orthorhombic Al2O3 (Cmc2_1) | DFT-r2SCAN | cell volume per atom: 13 Å³ per atom; vs experimental value: Al2O3 (R-3c): volume = 8.47 Å³/atom (diffraction)
monoclinic GaNaH3 (C2/m) | DFT-HSE06 | cell volume per atom: 14 Å³ per atom
trigonal TcLi2I6 (P-31m) | r2SCAN+rVV10 | cell volume per atom: 31 Å³ per atom
cubic TlHgTi6N2 (Fm-3m) | DFT-r2SCAN | cell volume per atom: 15 Å³ per atom